Computed values

Compound & Symmetry & Case & Functional & Remark & Result & experiment \\
\hline
ZnInSiN3 & Cc & on the lattice of ZnInGeN3 & DFT-PBEsol & - & hole effective mass mh* harmonically averaged over directions 0.810 m_0 & - \\
6R-tantalum diselenide & - & +1% biaxial strain in the (0001) plane, other dimensions held & HSE06+D3(BJ) & - & density of states N(E) averaged over approximately EF ± 0.2 eV 0.495 states/eV per atom & - \\
monoclinic Rh2MnSeO8 & P2/m, #10 & - & DFT-PBEsol & - & density of states N(E) averaged over approximately EF ± 0.4 eV 0.465 states/eV per atom; spin polarisation in the vicinity of the Fermi level 19.95 %; largest local spin magnetic moment μ_spin 2.259 Bohr magnetons & - \\
monoclinic C5FeO5 & C2/c, #15 & - & DFT-r2SCAN & - & effective mass of electrons 3.73 m_0 & - \\
monoclinic C6Cl2N4S2 & P2_1/c, #14 & at 6 GPa & DD-RSH-CAM & - & calculated energy band gap 1.94 eV & - \\
C6H16ClIN2Zn & C2/c & at 3 GPa & SevenNet-l3i5+D3(BJ) (machine-learned potential) & without LO-TO splitting & maximum zone-center phonon frequency (no LO-TO splitting) 3157 cm⁻¹ & - \\
triclinic C4H4O2 & P-1, #2 & - & r2SCAN+D3(BJ) & doubtful & hole effective mass mh* harmonically averaged over directions 3.321 m_0 & - \\
monoclinic C7H8S & P2_1, #4 & - & HSE06+D3(BJ) & - & calculated energy band gap 4.67 eV & - \\
HfFeMg4 & F-43m & - & PBEsol+SOC & not the ground state & calculated energy band gap 0.00 eV & - \\
rhombohedral Ga2B3NP4 & R3m, #160 & - & DFT-PBEsol & - & density of states N(E) averaged over approximately EF ± 0.2 eV 0.107 states/eV per atom & - \\
orthorhombic Ti7ZrN4 & Amm2, #38 & +2.4% uniaxial strain along [100] & DFT-PBEsol & - & volume per atom 12.7 A^3/atom & - \\
monoclinic Bi4In2Ba3 & C2/m, #12 & +1.5% uniaxial strain along [001], other dimensions held & DFT-r2SCAN & - & nearest-neighbor distance averaged over all atoms 3.210 Å; shortest In nearest-neighbour distance 2.971 Å; d_max from In to its first coordination shell 3.098 Å & - \\
cubic Sc4C3 & I-43d, #220 & -1.6% biaxial strain in the (110) plane & DFT-PBEsol & doubtful: the gap is so narrow that the bands may be crossed or inverted & calculated Eg (direct) 0.083 eV & - \\
orthorhombic C8H10 & Pbca, #61 & -3% biaxial strain in the (100) plane & vdW-DF-cx & - & calculated energy band gap 5.66 eV & - \\
MnFePt4Ga2 & P4/mmm & - & DFT (LDA) & - & volume per atom 13.7 A^3/atom & - \\
chalcopyrite copper gallium sulfide & - & -0.75% uniaxial strain along [100] & DFT (LDA) & - & hole effective mass mh* harmonically averaged over directions 0.394 m_0 & unstrained CuGaS2 (I-42d): hole mass = 0.69 m_e (single crystal, Hall-effect analysis) \\
tetragonal Al5P2As3 & I-4m2, #119 & - & PET-MAD-S 1.6 (machine-learned potential) & without LO-TO splitting & maximum zone-center phonon frequency (no LO-TO splitting) 454 cm⁻¹ & - \\
ZrSe2O6 & P-3m1 & -3% biaxial strain in the (0001) plane & MACE-MPA-0+D3(BJ) (machine-learned potential) & - & volume per atom 16.0 A^3/atom & - \\
triclinic Pd2Si5GeP4 & P1, #1 & -1.5% uniaxial strain along [010] & DFT-HSE06 & - & calculated Eg (direct) 1.282 eV; E_strained − E_unstrained 2.354 meV per atom; uniaxial stress (tension positive) -2.883 GPa & - \\
monoclinic Ni2Au6Ta & C2/m, #12 & on the lattice of TaPt6Ni2 & DFT-r2SCAN & - & calculated energy band gap 0.00 eV & - \\
tetragonal SnGaKS4 & I-4, #82 & - & DD-r2SCANH & - & calculated Eg (direct) 4.253 eV & SnGaKS4 (cubic, Pa-3): band gap = 2.1 eV \\
orthorhombic ZnRh3 & Imm2, #44 & +0.75% biaxial strain in the (100) plane & DFT-r2SCAN & - & d_max from Zn to its first coordination shell 2.740 Å; ε⊥ (normal to the (100) plane) -0.548 % & - \\
orthorhombic PtRu5CoW5 & Imm2, #44 & - & DFT-HSE06 & - & density of states N(E) averaged over approximately EF ± 0.4 eV 0.579 states/eV per atom & - \\
tetragonal Cu2PtIr3 & P4mm, #99 & - & BLYP & - & density of states N(E) averaged over approximately EF ± 0.2 eV 1.028 states/eV per atom & - \\